Calculated properties

the Ag-Cu compound AgCu in P4/nmm was studied in MS0 (remark: doubtful: it relaxed to a cell whose proportions differ from the given one's by over 8%), where its cell volume per atom equals 14.1 Å^3/atom.

Within SCAN+rVV10, cubic GeTe in Fm-3m is found to have a cell volume per atom of 25.9 Å^3/atom. Measurements on it find a volume of 27.16 Å³/atom (diffraction).

Within r2SCAN-L, magnesium palladium antimonide (Mg2Pd3Sb) in P-3m1 is found to have a cell volume per atom of 16.8 Å^3/atom.

Sc2GeS in I-42d was studied in r2SCAN, where its cell volume per atom equals 26.6 Å^3/atom.

Within PET-MAD-S 1.6 (machine-learned potential), TaNb5As2P4 in P1 is found to have a cell volume per atom of 16.5 Å^3/atom.

BiSb3O8 in C2 was studied in MACE-MPA-0 (machine-learned potential), where its cell volume per atom equals 13.8 Å^3/atom.

Within HSE06, Cd3MgS2Te2 in R3m is found to have a cell volume per atom of 29.6 Å^3/atom.

Within PET-OMAD-S (machine-learned potential), Sc2InN3 in P2/m is found to have a cell volume per atom of 11.6 Å^3/atom.

the Ta-W-Ru compound Ta4W2Ru3 in P-3m1 was studied in LDA, where its cell volume per atom equals 15.5 Å^3/atom.

Within mBEEF, Cd2SnSiP4 in I-4 (biaxially strained by -2.4% in the (110) plane) is found to have a cell volume per atom of 22.6 Å^3/atom.

Within MACE-MPA-0 (machine-learned potential), sodium actinium lead selenide (NaAcPb2Se4) in I4/mmm is found to have a cell volume per atom of 30.1 Å^3/atom.

Within SOGGA11, gold gallium telluride (AuGaTe2) in I-42d (uniaxially strained by +3.6% along [110]) is found to have a cell volume per atom of 32.0 Å^3/atom.

half-Heusler lithium zinc arsenide was studied in rVV10, where its cell volume per atom equals 18.1 Å^3/atom.

Within GFN1-xTB (tight binding), Si2CN4 in Aea2 is found to have a cell volume per atom of 14.3 Å^3/atom.

Within HSE06, CrB-type niobium monoboride is found to have a cell volume per atom of 11.3 Å^3/atom. When NbB (Cmcm) is measured, the volume is 11.39 Å³/atom (diffraction).

the Mo-W-Al compound Mo2WAl in Fm-3m was studied in EAM (force field), where its cell volume per atom equals 16.4 Å^3/atom.

Within r2SCAN+D3(BJ), Bi4Sb2S3 in P-3m1 (biaxially strained by +0.75% in the (0001) plane) is found to have a cell volume per atom of 28.5 Å^3/atom.

In6GaAs3Sb4 in Cm was studied in r2SCAN, where its cell volume per atom equals 31.3 Å^3/atom.

magnesium tin sulfide (MgSn2S3) in P-3m1 was studied in PBEsol, where its cell volume per atom equals 21.8 Å^3/atom.

Within HSE06, the Mo-Pt compound MoPt3 in I4/mmm is found to have a cell volume per atom of 15.0 Å^3/atom.

MgCoNi2C in P4/mmm was studied in PET-OMat-S (machine-learned potential), where its cell volume per atom equals 10.9 Å^3/atom.

tantalum vanadium boride (TaVB4) in P6/mmm was studied in LDA, where its cell volume per atom equals 8.2 Å^3/atom.

Within r2SCAN, the V-Sn compound V2Sn in I4/mmm (under an applied pressure of 3 GPa) is found to have a cell volume per atom of 15.4 Å^3/atom.

Within MACE-MPA-0+D3(BJ) (machine-learned potential), strontium hafnium oxide in Cmcm (biaxially strained by +3% in the (001) plane) is found to have a cell volume per atom of 14.1 Å^3/atom.

tungstic oxide in Pbcm was studied in HSE12, where its cell volume per atom equals 13.8 Å^3/atom. In experiments on WO3 (P21/c), the volume is 13.24 Å³/atom (diffraction).

the Y-Cu-Ga compound YCu2Ga3 in P6/mmm was studied in r2SCAN, where its cell volume per atom equals 16.1 Å^3/atom.

Within N12, scandium vanadium zinc nitride (Sc2VZnN) in P4/mmm is found to have a cell volume per atom of 14.8 Å^3/atom.

Within r2SCAN, magnesium mercury zinc telluride (MgHg2Zn3Te6) in P3m1 is found to have a cell volume per atom of 31.7 Å^3/atom.

silver copper gallium oxide (AgCuGa2O4) in P-6m2 was studied in PBEsol+U, where its cell volume per atom equals 11.4 Å^3/atom.

Within r2SCAN, the Y-Ag-Al compound YAg2Al3 in P6/mmm is found to have a cell volume per atom of 18.6 Å^3/atom.

Within r2SCAN, Ga2AlP2As in I-4m2 (biaxially strained by -1.5% in the (001) plane) is found to have a cell volume per atom of 20.8 Å^3/atom.

Within PBEsol+D3, kesterite Cu2CdGeS4 in I-4 is found to have a cell volume per atom of 19.0 Å^3/atom. In the lab, Cu2CdGeS4 (Pmn21) shows a volume of 19.85 Å³/atom (diffraction).